Computed values

Task: estimate the DFT-PBE result for hexagonal Mg2MoB6 (P6/mmm, hexagonal).
Answer: computed band gap 0.00 eV

Task: estimate the GFN1-xTB (tight binding) result for gamma-copper(I) iodide (F-43m, cubic) (-1.5% (111) biaxial strain).
Answer: volume 29.2 Å³ per atom
Experiment gives unstrained CuI (F-43m) a volume of 29.08 Å³/atom (diffraction).

Task: estimate the MEAM (force field) result for orthorhombic MoPt2 (Immm, orthorhombic) (+1.2% (001) biaxial strain).
Answer: volume 15.1 Å³ per atom
Measurements on unstrained MoPt2 (Immm) find a volume of 14.77 Å³/atom (diffraction).

Task: estimate the rSCAN result for CoCu2Sn (P-6m2) (remark: not the ground state; doubtful: the run may have ended in a false, metastable or unconverged electronic or spin state).
Answer: net magnetic moment 0.47 μB per atom

Q: What does GW (G0W0 from PBE) give for cubic perovskite lead metastannate (input symmetry: Pmmm, pressure: 4 GPa)?
A: The computed band gap is 3.07 eV.
As measured, PbSnO3 (Fd-3m) at ambient pressure has a band gap of 2.8 eV (powder, UV-vis diffuse reflectance).

Q: What does PBEsol+D3(BJ) give for hexagonal Na8InHg3Pb4 (P-6m2, hexagonal) (+3% (0001) biaxial strain)?
A: The density of states within about 0.4 eV of the Fermi level is 0.342 states/eV per atom.

Task: estimate the DFT (r2SCAN) result for NbZrCN (R3m).
Answer: density of states within about 0.2 eV of the Fermi level 0.326 states/eV per atom and mean Fermi velocity 6.725 10⁵ m/s

Q: What does DFT (LDA) give for cubic Cs2TeCl6 (cesium tellurium chloride) (Fm-3m, cubic)?
A: The computed smallest direct gap is 2.608 eV.